Compound & Space group & Case & Method & Remark & Result & observed \\
\hline
MnRh2Al4 & R-3m & - & PET-OMat-S (machine-learned potential) & - & volume 14.9 Å³/atom & - \\
orthorhombic Ti6NbAl5 & #65 & under biaxial strain of +2.4% in the (010) plane & DFT (PBEsol) & - & density of states within about 0.4 eV of the Fermi energy 0.908 states/eV per atom; E(ε) − E(0) 13.43 meV atom⁻¹; direction-averaged in-plane stress σ_ip (positive for tension) 5.271 GPa & - \\
orthorhombic Ta2MoO8 & #65 & - & DFT (LDA) & - & density of states within about 0.4 eV of the Fermi energy 0.173 states/eV per atom & - \\
Cr2AgS4 & Fd-3m & spins tetrahedral & hybrid DFT (HSE06) & - & max. atomic spin moment m_s 2.910 μ_B & - \\
tetragonal ordered In0.875Ga0.125Sb & #115 & +1.6% strain along [110], no Poisson relaxation & DFT (PBEsol) & - & E(ε) − E(0) 1.549 meV atom⁻¹; uniaxial tensile stress (negative in compression) 0.955 GPa & - \\
L12 TiIr3 & - & under 8 GPa & HISS & - & volume 13.7 Å³/atom & TiIr3 (Pm-3m) at ambient pressure: volume 14.36 Å³/atom (diffraction) \\
trigonal NbSnPtS6 & #156 & under 2 GPa & PBEsol+DMFT & - & highest long-lived on-site d-electron moment in the paramagnetic (PM) phase 0.228 μ_B; largest equal-time local magnetic moment of any d shell 1.681 μ_B; effective mass enhancement 1.159 & - \\
orthorhombic MnIrZn4 & #71 & - & hybrid DFT (HSE06) & not the ground state & volume 14.2 Å³/atom & - \\
rhombohedral HfTi3MoC5 & #160 & - & PET-OMat-S (machine-learned potential) & - & bulk modulus B_0 264 GPa & - \\
tetragonal MgCd2ZnTe4 & #111 & - & GAM & - & reciprocal of the direction-averaged inverse hole effective mass 0.222 m_e; G_Hill 14.40 GPa; Young's modulus (Voigt–Reuss–Hill average) 37.35 GPa; elastic constant C11 43.35 GPa; elastic constant C12 24.52 GPa & - \\
U2RuGa8 & P4/mmm & +0.8% uniaxial strain along [001] & PBEsol+SOC & not the ground state; doubtful & theoretical band-gap energy 0.00 eV & - \\
monoclinic calcium nitride & #12 & - & DFT (PBEsol) & - & formation energy -0.87 eV/atom & Ca3N2 (Ia-3): formation enthalpy -439 kJ/mol (by oxide melt drop solution calorimetry) \\
Hg4ZnSe4Te & Imm2 & +1% biaxial strain in the (001) plane & GAM & - & volume 32.7 Å³/atom & - \\
tetragonal Ba3In2O6 & #139 & - & DFT (r2SCAN) & - & volume 17.4 Å³/atom & volume 17.33 Å³/atom (diffraction) \\
C5H10N2O7P2 & P-1 & - & r2SCAN0 & - & theoretical minimum direct band gap 7.261 eV & - \\
orthorhombic BaHg2 & #74 & - & DFT (r2SCAN) & - & a-axis lattice constant 5.193 angstrom; unit cell dimension b 8.143 angstrom; unit-cell parameter c 8.934 angstrom; density 9.468 g cm⁻³; average nearest-neighbor distance 3.188 angstrom & - \\
trigonal MgMn7S4Se4 & #156 & cell parameters taken from MgZn7S4Se4 & DFT (r2SCAN) & - & net spin moment 2.19 μB per atom & - \\
Y2HgAl & P4/mmm & - & hybrid DFT (HSE06) & doubtful: it includes the strain energy of another functional's geometry & formation energy -0.56 eV/atom & - \\
monoclinic MgAl2Se2S2 & #5 & - & DFT (PBEsol) & - & volume 23.1 Å³/atom & - \\
orthorhombic PbMgSn2S4 & #65 & cell parameters taken from PbMgSn2Se4 & r2SCAN+rVV10 & - & theoretical band-gap energy 0.00 eV & - \\
tetragonal BaLuCuCoO5 & #99 & - & DFT (r2SCAN) & - & formation energy -2.27 eV/atom & - \\
trigonal GaAl5As4Sb2 & #156 & - & MACE-MPA-0 (machine-learned potential) & - & formation energy -0.33 eV/atom & - \\
MnCuZn6 & Fm-3m & - & DFT (r2SCAN) & not the ground state & net spin moment 0.38 μB per atom & - \\
monoclinic Ca2ZnIn2 & #12 & - & rVV10 & doubtful: it includes the strain energy of another functional's geometry & formation energy -0.38 eV/atom & - \\